Computed values

MACE-MPA-0 (machine-learned potential) run on CsCl-type RuAl finished: E_form = -0.67 eV atom⁻¹; vs expt.: formation enthalpy = -124 kJ/mol, or -0.643 eV per atom (give or take 0.017, by direct synthesis calorimetry)
SevenNet-l3i5 (machine-learned potential) run on ordered Hf0.5Zr0.5 in R-3m, No. 166 finished: E_form = 0.02 eV atom⁻¹
SCAN run on SnGe3O8 in C2/m (remark: doubtful: it includes the strain energy of another functional's geometry) finished: E_form = -1.83 eV atom⁻¹
GGA-PBE run on HfGe2TaO8 in C222 finished: E_form = -2.28 eV atom⁻¹
PET-MAD-S 1.6 (machine-learned potential) run on Ge2SbGaTe5 in P3m1 (remark: doubtful: it includes the strain energy of another functional's geometry) finished: E_form = -0.11 eV atom⁻¹
r2SCAN+D3(BJ)-ATM run on pyrochlore Lu2Zr2O7 in Fd-3m finished: E_form = -3.75 eV atom⁻¹
SCAN run on CdSiAs2 in R3m, No. 160 (remark: doubtful: it includes the strain energy of another functional's geometry) finished: E_form = 0.03 eV atom⁻¹; vs expt.: CdSiAs2 (I-42d): formation enthalpy = -74.5 kJ/mol
r2SCAN+rVV10 run on In3B5Sb8 in P3m1, No. 156 (remark: doubtful: it includes the strain energy of another functional's geometry) finished: E_form = 0.45 eV atom⁻¹
GGA-PBEsol run on Tl2DyCuCl6 in Fm-3m, No. 225 finished: E_form = -1.36 eV atom⁻¹
vdW-DF run on CsI3 in I4/mmm, No. 139 finished: E_form = -1.16 eV atom⁻¹; vs expt.: CsI3 (Pnma): formation enthalpy = -361.9 kJ/mol (298.15 K, National Bureau of Standards evaluation of measurements)
PET-OMat-S (machine-learned potential) run on Hf4C3N in Pm-3m, No. 221 finished: E_form = -1.27 eV atom⁻¹
MACE-MPA-0+D3(BJ) (machine-learned potential) run on LaTaO4 in P-4m2, No. 115 finished: E_form = -3.16 eV atom⁻¹
PBE+D3(BJ) run on NaBiS2 in R-3m, No. 166 finished: E_form = -0.90 eV atom⁻¹
GGA-PBE run on ordered W0.5Mo0.5N in P3m1, No. 156 (remark: doubtful: it includes the strain energy of another functional's geometry) finished: E_form = -0.10 eV atom⁻¹
MS2 run on HfGeSi2O8 in I-4m2, No. 119 (remark: doubtful: it includes the strain energy of another functional's geometry) finished: E_form = -2.64 eV atom⁻¹
GGA-PBE run on Mn6AuInC2 in P4/mmm finished: E_form = -0.03 eV atom⁻¹
r2SCAN meta-GGA run on ordered W0.5Mo0.5Te2, two-dimensional crystal (remark: doubtful: it includes the strain energy of another functional's geometry) finished: E_form = -0.21 eV atom⁻¹
rev-vdW-DF2 run on PtPdGeSi in Pm (remark: doubtful: it includes the strain energy of another functional's geometry) finished: E_form = -0.50 eV atom⁻¹
GGA-PBEsol run on Au3Ag3Ga2 in P-6m2 finished: E_form = -0.09 eV atom⁻¹
GGA-PBEsol run on ordered Ga0.25Al0.75 in Cmmm, No. 65 finished: E_form = 0.01 eV atom⁻¹
r2SCAN meta-GGA run on PtGe in I-4m2 finished: E_form = -0.03 eV atom⁻¹; vs expt.: PtGe (Pnma): formation enthalpy = -91 kJ/mol (by direct synthesis calorimetry)
PET-OMat-S (machine-learned potential) run on TiAl2 in Fm-3m, No. 225 finished: E_form = 0.22 eV atom⁻¹
GGA-PBE run on TaNb2P3 in Cm, No. 8 (remark: doubtful: it includes the strain energy of another functional's geometry) finished: E_form = -1.01 eV atom⁻¹
vdW-DF-C09 run on SnSi2Ge3 in P3m1, No. 156 (remark: doubtful: it includes the strain energy of another functional's geometry) finished: E_form = 0.09 eV atom⁻¹